First-principles data

Formula  Symmetry  Case  Theory  Remark  Result  experimental value
VSb3S6  C2/m  -  r2SCAN+rVV10  -  enthalpy of formation -0.53 eV atom⁻¹  -
CuInO  P1  -  DFT-r2SCAN  -  enthalpy of formation -0.98 eV atom⁻¹  -
Sn₃Te₂S₁₀  C2/m  -  r2SCAN+rVV10  -  magnetic moment 0.00 Bohr magnetons per atom  -
Ba₂WS₅  I4mm  -  DFT-r2SCAN  -  enthalpy of formation -1.53 eV atom⁻¹  -
LiCuS  F4̄3m  -  AFQMC on cohesion (with the RPA's size correction)  -  E_coh (AFQMC) 3.67 eV atom⁻¹; relative correlation contribution to the cohesive energy 42 %  -
La₂AlWN₅  Ima2  -  r2SCAN+rVV10  -  magnetic moment 0.00 Bohr magnetons per atom  -
HfRu₃  Pm3̄m  double counting: fixed, bands: pbesol, kelvin: 600  PBEsol+DMFT at 600 K with a fixed double counting  -  magnetic-ion contribution to the states at the poorer edge of the DMFT gap (0 if there is no gap or a wide band sets it) 0.00 %  -
Ag₂Cu₂O₃  I4₁/amd  -  a test of r2SCAN+U's magnetic order (no splitting calculated)  not an altermagnet  mean AM spin splitting at the HSE06 level 0.000 eV  -
CrSiTeO7  P21  -  r2SCAN+rVV10  -  mean atomic volume 12.0 Å^3/atom  -
(0001)-oriented YZn₂AlSe₅ surface  R3m  -  r2SCAN+rVV10  may be polar  surface energy γ 0.42 J/m2  -
SrAlO2F  Cc  -  DFT-r2SCAN  -  mean atomic volume 15.8 Å^3/atom  -
NaLi4Sc6Cr3O6(CO3)10  P-3  -  DFT-HSE06  -  calculated bandgap 4.44 eV  -
Cu4O2(SeO4)F2  C2  -  r2SCAN+U  -  maximum local magnetic moment 0.70 μB; magnetic polarization J 0.00 T; E(lowest non-FM order) − E(FM) -9 meV per magnetic atom  -
TiW2Mn  F-43m  -  DFT-r2SCAN  -  enthalpy of formation 0.01 eV atom⁻¹  -
Y3AlSb4  Pmn21  -  r2SCAN+rVV10  -  mass per unit volume 5.48 g/cm^3; decomposition energy ΔE_d (compound minus competing phases) 18 meV/atom; atomization energy per atom 4.59 eV atom⁻¹; N(E_F) 0.09 per eV per atom  -
ThSe₂ (thorium diselenide)  P6̄2m  -  DFT-r2SCAN  -  mean atomic volume 25.6 Å^3/atom  ThSe2 (Pnma): volume 25.41 Å³/atom (diffraction)
Sc2MoN  P4/nmm  -  DFT-r2SCAN  -  mass per unit volume 5.42 g/cm^3; decomposition energy ΔE_d (compound minus competing phases) 14 meV/atom; atomization energy per atom 5.71 eV atom⁻¹; N(E_F) 0.38 per eV per atom  -
(101̄7)-oriented BaCdInBi₂ surface  R3̄m  -  r2SCAN+rVV10  -  valence band maximum below the vacuum level 3.93 eV  -
Zr₆MnRu₃Al₂O₂  R3̄m  -  DFT-PBEsol  the magnetic order is undecided  magnetic moment 0.08 Bohr magnetons per atom  -
Zr2FeNi  Pmma  -  DFT-r2SCAN  -  mass per unit volume 7.25 g/cm^3; decomposition energy ΔE_d (compound minus competing phases) 93 meV/atom; atomization energy per atom 5.38 eV atom⁻¹; N(E_F) 0.76 per eV per atom  -
Mn₃Fe₅B₄  Cmmm  -  DFT-r2SCAN  -  magnetic moment 0.00 Bohr magnetons per atom  -
MnNBr  Pmmn  -  r2SCAN+rVV10 fit to orders, Monte Carlo  -  Curie temperature T_C by total-energy mapping 200 K  -
Sc₂AlN₃  R3m  -  DFT-r2SCAN  -  mean atomic volume 11.4 Å^3/atom  -
CrC₃O₆  P1̄  -  r2SCAN+U+rVV10  -  enthalpy of formation -1.50 eV atom⁻¹  -